- Fe3Cu5 [P4mm]: MACE-MPA-0 (machine-learned potential) average volume per atom 12.0 A^3/atom
- ordered CdSe0.5Te0.5 [P-4m2]: Stillinger-Weber (force field) second-order elastic constant C44 28.76 GPa, ν_H 0.281, longitudinal wave velocity of the polycrystalline aggregate 3.702 km/s, transverse sound velocity v_t of the polycrystalline aggregate 2.044 km/s, elastic Debye temperature θ_D 216.5 K
- Sb4SSeTe4 [C2/m]: PBE+D3(BJ) density ρ 6.314 g/cm³, nearest-neighbor distance averaged over all atoms 2.948 Å, length of lattice vector a 19.57 Å, unit cell dimension b 4.164 Å, unit cell dimension c 7.209 Å, ∠(a, c) of the conventional cell 97.08 °
- HfIn3N4 [Pm-3m]: PBEsol lowest zone-center optical phonon frequency (negative if imaginary) 103.0 cm⁻¹
- PbSrSn2O6 [Pmm2]: r2SCAN average volume per atom 13.6 A^3/atom
- AlInGa4N6 [Cm], [100]–[010] shear strain: +0.75%: AM05 calculated direct gap E_g,dir 1.574 eV
- Li3PSeS3 [Amm2]: PBE average volume per atom 20.7 A^3/atom
- AuMn [Pm-3m], on the lattice of NiMn: PBE net spin moment 1.66 μ_B/atom
- soda ash [C2/m], [001] axis strained uniaxially by +1%: PBEsol average volume per atom 11.5 A^3/atom [expt.: unstrained Na2CO3 (C2/m): volume 11.39 Å³/atom (110 K, diffraction)]
- Sr6CN2S [P4/mmm]: PBEsol length of lattice vector a 4.937 Å, unit cell dimension c 9.993 Å, density ρ 4.075 g/cm³, nearest-neighbor distance averaged over all atoms 2.669 Å
- hafnium germanate [Pnc2]: PBE (remark: doubtful) mean bond length between the Hf site and its 6 nearest neighbours 2.096 Å
- ordered Cd0.2Zn0.8Se [I-4m2], biaxially strained by -3% in the (100) plane: PBE+D3 calculated band gap 0.98 eV [expt.: Cd0.2Zn0.8Se (alloy, zincblende, F-43m): band gap 2.37 eV (film, 300 K, spectroscopic ellipsometry)]
- ordered Hf0.5Ti0.5N [P4/mmm]: LDA second-order elastic constant C13 125.6 GPa, second-order elastic constant C33 684.5 GPa, second-order elastic constant C44 146.2 GPa, ν_H 0.244, longitudinal wave velocity of the polycrystalline aggregate 7.381 km/s, transverse sound velocity v_t of the polycrystalline aggregate 4.296 km/s
- ScTaV2Re2 [Imm2]: optB88-vdW DOS near E_F (about ±0.2 eV) 0.481 states/eV per atom
- PtFe [I41/amd]: PBEsol net spin moment 1.62 μ_B/atom [expt.: PtFe (P4/mmm): saturation moment per atom 1.7 μB (magnetization)]
- NbZr2CN2 [P3m1]: optB88-vdW average volume per atom 12.1 A^3/atom
- LaNi2BiSi [I4mm]: r2SCAN E_f -0.58 eV per atom
- L12 NbRu3 [Pm-3m]: PBE compression modulus 269 GPa
- ReSSe [R3m]: WC DOS near E_F (about ±0.2 eV) 0.686 states/eV per atom, mean Fermi velocity ⟨v_F⟩ 3.570 10⁵ m/s
- Ta4NiAl11 [C222]: LDA maximum first-shell bond length around aluminum 2.890 Å
- fresnoite (Ba2TiSi2O8): LDA length of lattice vector a 8.482 Å, unit cell dimension c 5.129 Å, density ρ 4.561 g/cm³, nearest-neighbor distance averaged over all atoms 1.785 Å [expt.: a = 8.52, c = 5.21 Å (fresnoite, single crystal, X-ray diffraction), density 4.45 g/cm³ (fresnoite, single crystal)]
- Cs2LuAgI6 [Fm-3m], [110]–[001] shear strain: +1.5%: PBEsol energy relative to the unstrained structure 0.230 meV atom⁻¹, shear component of the stress tensor 0.118 GPa
- elemental silver [R-3m]: r2SCAN (remark: without LO-TO splitting) highest optical phonon frequency at Γ 142 cm⁻¹
- WNbAl6 [P4/mmm]: PBEsol average volume per atom 15.2 A^3/atom